DFT results

| Compound | Space group | observed | Functional | Result |
|---|---|---|---|---|
| orthorhombic lanthanum gallate | - | - | B3LYP | isotropic shear modulus 82.3 GPa; isotropic Young's modulus 212 GPa; isotropic Poisson's ratio 0.285; elastic constant C11 237 GPa; elastic constant C12 109 GPa; elastic constant C13 102 GPa |
| monoclinic magnesium tungstate | - | - | vdW-DF2 | isotropic shear modulus 55.3 GPa; isotropic Young's modulus 145 GPa; isotropic Poisson's ratio 0.314; elastic constant C11 206 GPa; elastic constant C12 84.4 GPa; elastic constant C13 88.1 GPa |
| dolomite calcium magnesium carbonate | - | shear modulus = 45 GPa (dolomite), Young's modulus = 116.6 GPa (dolomite), Poisson's ratio = 0.295 (dolomite), C11 = 205 GPa (ultrasonic), C12 = 68.5 GPa (Brillouin scattering), C13 = 57.4 GPa (ultrasonic) | vdW-DF3-opt2 | isotropic shear modulus 46.9 GPa; isotropic Young's modulus 121 GPa; isotropic Poisson's ratio 0.291; elastic constant C11 207 GPa; elastic constant C12 70.1 GPa; elastic constant C13 61.1 GPa |
| Co3O4 (cobalt(II,III) oxide) | Fd-3m | shear modulus = 83.7 GPa (polycrystal, 295 K, resonant ultrasound spectroscopy), Young's modulus = 219 GPa (polycrystal, 295 K, resonant ultrasound spectroscopy), Poisson's ratio = 0.308 (polycrystal, 295 K, resonant ultrasound spectroscopy) | BLYP | isotropic shear modulus 85.5 GPa; isotropic Young's modulus 223 GPa; isotropic Poisson's ratio 0.303; elastic constant C11 284 GPa; elastic constant C12 142 GPa; elastic constant C13 142 GPa |
| B1 magnesium sulfide | - | - | r2SCAN+D4 | isotropic shear modulus 59.4 GPa; isotropic Young's modulus 143 GPa; isotropic Poisson's ratio 0.207; elastic constant C11 158 GPa; elastic constant C12 43.7 GPa; elastic constant C13 43.7 GPa |
| NaCrSi2O6 | C2/c | - | BEEF-vdW | isotropic shear modulus 71.0 GPa; isotropic Young's modulus 177 GPa; isotropic Poisson's ratio 0.245; elastic constant C11 204 GPa; elastic constant C12 80.6 GPa; elastic constant C13 51.3 GPa |
| neighborite (sodium magnesium fluoride) | - | shear modulus = 46.7 GPa (single crystal, Brillouin spectroscopy) | PBEsol | isotropic shear modulus 43.0 GPa; isotropic Young's modulus 108 GPa; isotropic Poisson's ratio 0.251; elastic constant C11 136 GPa; elastic constant C12 41.3 GPa; elastic constant C13 50.2 GPa |
| cubic strontium fluoride | - | shear modulus = 34.5 GPa, Young's modulus = 89 GPa, Poisson's ratio = 0.29, C11 = 124 GPa (cubic, single crystal, 298 K), C12 = 43 GPa (single crystal) | PBE0 | isotropic shear modulus 34.7 GPa; isotropic Young's modulus 89.4 GPa; isotropic Poisson's ratio 0.287; elastic constant C11 124 GPa; elastic constant C12 43.0 GPa; elastic constant C13 43.0 GPa |
| W (tungsten) | Im-3m | shear modulus = 151.4 GPa (single crystal, 298 K, same in all directions), Young's modulus = 411 GPa (fiber), Poisson's ratio = 0.28 (polycrystal, 295 K), C11 = 517 GPa (bcc, single crystal), C12 = 205 GPa (single crystal, 293 K) | HSEsol | isotropic shear modulus 186 GPa; isotropic Young's modulus 473 GPa; isotropic Poisson's ratio 0.275; elastic constant C11 619 GPa; elastic constant C12 216 GPa; elastic constant C13 216 GPa |
| rutile-type nickel fluoride | - | shear modulus = 45.9 GPa (rutile, 300 K, Hill average from single-crystal elastic constants, ultrasonic pulse), Poisson's ratio = 0.331 (rutile, 300 K, Hill average from single-crystal elastic constants, ultrasonic pulse), C11 = 145 GPa (300 K, ultrasonic pulse superposition), C12 = 110.4 GPa (300 K, ultrasonic pulse superposition), C13 = 90.9 GPa (300 K, ultrasonic pulse superposition) | r2SCAN+D4 | isotropic shear modulus 40.3 GPa; isotropic Young's modulus 109 GPa; isotropic Poisson's ratio 0.359; elastic constant C11 145 GPa; elastic constant C12 125 GPa; elastic constant C13 101 GPa |
| fcc copper | - | shear modulus = 48.3 GPa (fcc), Young's modulus = 130 GPa (soft), Poisson's ratio = 0.34 (fcc, 298 K), C11 = 168.4 GPa (fcc), C12 = 121.4 GPa (fcc) | revPBE+D3 | isotropic shear modulus 71.3 GPa; isotropic Young's modulus 189 GPa; isotropic Poisson's ratio 0.325; elastic constant C11 227 GPa; elastic constant C12 157 GPa; elastic constant C13 157 GPa |
| Be | P63/mmc | shear modulus = 147 GPa (isotropic), Young's modulus = 290 GPa (hcp, 298 K), Poisson's ratio = 0.05 (293 K), C11 = 288.8 GPa (hcp, single crystal, 298 K, adiabatic), C12 = 26.7 GPa (hcp, single crystal), C13 = 14 GPa (single crystal, 298 K, adiabatic) | B3LYP | isotropic shear modulus 163 GPa; isotropic Young's modulus 340 GPa; isotropic Poisson's ratio 0.0443; elastic constant C11 310 GPa; elastic constant C12 23.7 GPa; elastic constant C13 17.2 GPa |
| NbN (niobium nitride) | Fm-3m | shear modulus = 165 GPa (Voigt average of elastic constants measured by neutron scattering), Young's modulus = 400 GPa (sound velocity), Poisson's ratio = 0.26 (sound velocity), C11 = 608 GPa (295 K, neutron scattering), C12 = 134 GPa (295 K, neutron scattering) | r2SCAN+rVV10 | isotropic shear modulus 134 GPa; isotropic Young's modulus 354 GPa; isotropic Poisson's ratio 0.322; elastic constant C11 722 GPa; elastic constant C12 136 GPa; elastic constant C13 136 GPa |
| AlB2-type scandium diboride | - | Young's modulus = 480 GPa (experiment quoted from Levchenko et al.) | r2SCAN+D4 | isotropic shear modulus 210 GPa; isotropic Young's modulus 467 GPa; isotropic Poisson's ratio 0.112; elastic constant C11 526 GPa; elastic constant C12 46.9 GPa; elastic constant C13 65.8 GPa |
| spinel-type potassium tetracyanozincate | - | - | r2SCAN | isotropic shear modulus 4.29 GPa; isotropic Young's modulus 12.0 GPa; isotropic Poisson's ratio 0.394; elastic constant C11 26.7 GPa; elastic constant C12 15.0 GPa; elastic constant C13 15.0 GPa |
| rutile MgF2 | P42/mnm | shear modulus = 54.31 GPa (rutile, single crystal, 298 K, Hill average from single-crystal constants, ultrasonic pulse), Young's modulus = 139 GPa, Poisson's ratio = 0.27, C11 = 137 GPa (tetragonal, single crystal, 298 K), C12 = 88 GPa (single crystal), C13 = 62.9 GPa (sellaite, single crystal) | HSE06 | isotropic shear modulus 54.2 GPa; isotropic Young's modulus 138 GPa; isotropic Poisson's ratio 0.272; elastic constant C11 139 GPa; elastic constant C12 87.9 GPa; elastic constant C13 63.0 GPa |
| Al1 C3 Ta4 | P63/mmc | shear modulus = 132 GPa, Young's modulus = 324 GPa (β, 413 MAX phase), Poisson's ratio = 0.23 (β) | OFR2 | isotropic shear modulus 151 GPa; isotropic Young's modulus 378 GPa; isotropic Poisson's ratio 0.248; elastic constant C11 470 GPa; elastic constant C12 141 GPa; elastic constant C13 150 GPa |
| D03-ordered triiron aluminide | - | Young's modulus = 141 GPa (D03, 298 K), C11 = 170.99 GPa (DO3), C12 = 130.61 GPa (DO3) | PBE | isotropic shear modulus 69.3 GPa; isotropic Young's modulus 183 GPa; isotropic Poisson's ratio 0.324; elastic constant C11 203 GPa; elastic constant C12 159 GPa; elastic constant C13 159 GPa |
| thenardite-type cadmium orthosilicate | - | - | PBEsol | isotropic shear modulus 41.8 GPa; isotropic Young's modulus 113 GPa; isotropic Poisson's ratio 0.349; elastic constant C11 184 GPa; elastic constant C12 67.4 GPa; elastic constant C13 134 GPa |
| titanium tin carbide MAX phase | - | shear modulus = 83.9 GPa, Young's modulus = 207.4 GPa, Poisson's ratio = 0.24 | HSE06 | isotropic shear modulus 103 GPa; isotropic Young's modulus 251 GPa; isotropic Poisson's ratio 0.218; elastic constant C11 291 GPa; elastic constant C12 93.6 GPa; elastic constant C13 69.8 GPa |
| B4C (boron carbide) | Cm | B4C (R-3m): shear modulus = 188 GPa (ceramic, hot pressed, 21.7 wt% C), Young's modulus = 441 GPa (ceramic, hot pressed), Poisson's ratio = 0.21 (reinforcement particles) | rVV10 | isotropic shear modulus 203 GPa; isotropic Young's modulus 474 GPa; isotropic Poisson's ratio 0.165 |
| magnesium aluminate spinel | Fd-3m | shear modulus = 108.5 GPa (cubic), Young's modulus = 240 GPa (spinel, ceramic, sintered, 3-10% porosity), Poisson's ratio = 0.26 (spinel, ceramic, Raytran spinel), C11 = 279 GPa (spinel, single crystal, 298 K), C12 = 155 GPa (single crystal) | HSE06 | isotropic shear modulus 107 GPa; isotropic Young's modulus 273 GPa; isotropic Poisson's ratio 0.275; elastic constant C11 284 GPa; elastic constant C12 161 GPa; elastic constant C13 161 GPa |
| Ag (silver) | Fm-3m | shear modulus = 28 GPa (approximate), Young's modulus = 79 GPa (fcc), Poisson's ratio = 0.37 (fcc), C11 = 124 GPa (A1, single crystal, 298 K, adiabatic), C12 = 93.7 GPa (single crystal, 300 K, adiabatic) | r2SCAN+rVV10 | isotropic shear modulus 32.5 GPa; isotropic Young's modulus 88.9 GPa; isotropic Poisson's ratio 0.369; elastic constant C11 136 GPa; elastic constant C12 102 GPa; elastic constant C13 102 GPa |
| Cu6 Sn5 | C2/c | shear modulus = 32.68 GPa (293 K, from Young's modulus and Poisson's ratio measured in compression), Young's modulus = 85.56 GPa (293 K, static compression test), Poisson's ratio = 0.31 (ultrasonic pulse-echo) | r2SCAN | isotropic shear modulus 43.9 GPa; isotropic Young's modulus 114 GPa; isotropic Poisson's ratio 0.297; elastic constant C11 162 GPa; elastic constant C12 60.7 GPa; elastic constant C13 61.1 GPa |
| Cs2AgBiCl6 double perovskite | Fm-3m | C11 = 42.8 GPa (single crystal, 293 K, Brillouin light scattering), C12 = 21.2 GPa (single crystal, 293 K, Brillouin light scattering) | B3LYP | isotropic shear modulus 6.84 GPa; isotropic Young's modulus 18.5 GPa; isotropic Poisson's ratio 0.354; elastic constant C11 29.3 GPa; elastic constant C12 16.9 GPa; elastic constant C13 16.9 GPa |
| Zr2InC MAX phase | P63/mmc | - | revTPSS | isotropic shear modulus 89.7 GPa; isotropic Young's modulus 218 GPa; isotropic Poisson's ratio 0.216; elastic constant C11 266 GPa; elastic constant C12 66.4 GPa; elastic constant C13 64.6 GPa |
| BaB6 (barium hexaboride) | Pm-3m | Young's modulus = 385.4 GPa (293 K) | PBE+D3 | isotropic shear modulus 137 GPa; isotropic Young's modulus 316 GPa; isotropic Poisson's ratio 0.152; elastic constant C11 402 GPa; elastic constant C12 26.4 GPa; elastic constant C13 26.4 GPa |
| α-aluminum oxyhydroxide | - | shear modulus = 117.2 GPa (by Brillouin spectroscopy, on a single crystal) | r2SCAN | isotropic shear modulus 124 GPa; isotropic Young's modulus 294 GPa; isotropic Poisson's ratio 0.187; elastic constant C11 346 GPa; elastic constant C12 93.3 GPa; elastic constant C13 71.6 GPa |
| YbAs (ytterbium arsenide) | Fm-3m | C11 = 250.5 GPa (NaCl structure, single crystal, Brillouin scattering), C12 = 147.8 GPa (NaCl structure, single crystal, Brillouin scattering) | optB86b-vdW | isotropic shear modulus 32.5 GPa; isotropic Young's modulus 83.3 GPa; isotropic Poisson's ratio 0.281; elastic constant C11 160 GPa; elastic constant C12 14.8 GPa; elastic constant C13 14.8 GPa |
| rock-salt strontium oxide | - | shear modulus = 59.1 GPa (rock salt, single crystal, 298 K, Hill average from single-crystal constants, ultrasonic pulse), Young's modulus = 146.9 GPa (240 K, Hill average of single-crystal elastic constants), Poisson's ratio = 0.21 (cubic, 293 K, polycrystal average from single-crystal data), C11 = 170 GPa (rocksalt), C12 = 45 GPa (ultrasonic pulse-echo) | revTPSS | isotropic shear modulus 57.2 GPa; isotropic Young's modulus 141 GPa; isotropic Poisson's ratio 0.236; elastic constant C11 175 GPa; elastic constant C12 45.9 GPa; elastic constant C13 45.9 GPa |
| rhombohedral perovskite lanthanum aluminate | - | C11 = 337 GPa (Brillouin scattering and ultrasound), C12 = 151 GPa (Brillouin scattering and ultrasound), C13 = 93 GPa (Brillouin scattering and ultrasound) | revTPSS | isotropic shear modulus 109 GPa; isotropic Young's modulus 275 GPa; isotropic Poisson's ratio 0.264; elastic constant C11 345 GPa; elastic constant C12 139 GPa; elastic constant C13 97.5 GPa |
| Ti3SiC2 | P63/mmc | shear modulus = 139 GPa, Young's modulus = 320 GPa, Poisson's ratio = 0.2 (298 K) | B3LYP | isotropic shear modulus 140 GPa; isotropic Young's modulus 337 GPa; isotropic Poisson's ratio 0.200; elastic constant C11 372 GPa; elastic constant C12 95.0 GPa; elastic constant C13 98.7 GPa |